Simulation summary

When Na3LaP2 in P-3m1, no. 164 is calculated with hybrid DFT (HSE06), the theoretical band-gap energy is 1.62 eV. When LiCo2AsO6 in C2/m, no. 12 (no spin) is calculated with r²SCAN+U, the theoretical band-gap energy is 3.32 eV. When Tl3ScF6 in Cc, no. 9 is calculated with hybrid DFT (HSE06), the theoretical band-gap energy is 4.70 eV. When ZnCN2 in I-42d, no. 122 is calculated with hybrid DFT (HSE06), the theoretical band-gap energy is 4.90 eV. In the lab, it shows a band gap of 4.32 eV (indirect gap). We ran r²SCAN+rVV10 on Bi8B27O36F9 in P1 and found that its theoretical band-gap energy is 0.00 eV. We ran DFT (r2SCAN) on ScTaRe2 in Fm-3m and found that its theoretical band-gap energy is 0.00 eV. When Y2NbSiN5 in P4/nmm, no. 129 is calculated with hybrid DFT (HSE06), the theoretical band-gap energy is 1.11 eV. When MoNS in R-3m, no. 166 is calculated with r²SCAN+rVV10, the theoretical band-gap energy is 0.00 eV. When RbBaBi in P63/mmc is calculated with hybrid DFT (HSE06), the theoretical band-gap energy is 0.50 eV. When Hf4TaNb3O18 in P1 is calculated with hybrid DFT (HSE06), the theoretical band-gap energy is 3.95 eV. When LaBiS3 in Pnma is calculated with HSE06+D3, the theoretical band-gap energy is 2.12 eV. We ran hybrid DFT (HSE06) on BaAu2Te2 in Pnma, no. 62 and found that its theoretical band-gap energy is 0.85 eV.